Compound & Space group & Case & Method & Remark & Result & experimental value \\
\hline
CuNiSrSi & No. 186 & ε_[11-20] = +0.8%, uniaxial & DFT (r2SCAN) & - & cell length a 4.059 Å; unit-cell edge length c 10.59 Å; ρ$_{calc}$ 5.202 g/cm³; mean nearest-neighbour distance 2.518 Å; shortest center-to-vertex distance in the Cu coordination polyhedron 2.388 Å; largest Cu–ligand distance in the first coordination shell 2.459 Å & - \\
In4BAs3Sb2 & Cm & -1% biaxial strain in the (001) plane & SG4 & - & strain-induced change in total energy 1.698 meV atom⁻¹; avg. in-plane stress (+ = tension) -0.985 GPa & - \\
ordered Ta$_{0.5}$Nb$_{0.5}$N & No. 164 & biaxial ε$_∥$ = +1.5%, (11-20) plane & r2SCAN+rVV10 & - & volume 11 Å³/atom & - \\
TlNa$_2$PTe$_4$ & No. 121 & - & hybrid DFT (HSE06) & - & formation energy -0.4 eV per atom & - \\
Ga$_4$CoMn$_3$Y$_2$ & No. 115 & - & PET-OMat-S (machine-learned potential) & not the ground state & formation energy -0.3 eV per atom & - \\
Pt2Mo-type Ni$_2$V & No. 71 & - & MEAM (force field) & doubtful: it relaxed to a cell whose proportions differ from the given one's by over 8% & volume 12 Å³/atom & volume = 11.57 Å³/atom (diffraction) \\
CuSnO2 & C2/m & -4.5% biaxial strain in the (010) plane & GW (G₀W₀@r2SCAN) & - & computed electronic band gap 1.9 eV & - \\
PbPt$_7$ & No. 225 & - & PET-OMAD-S (machine-learned potential) & without LO-TO splitting & highest-frequency Γ mode without LO–TO splitting 179 1/cm & - \\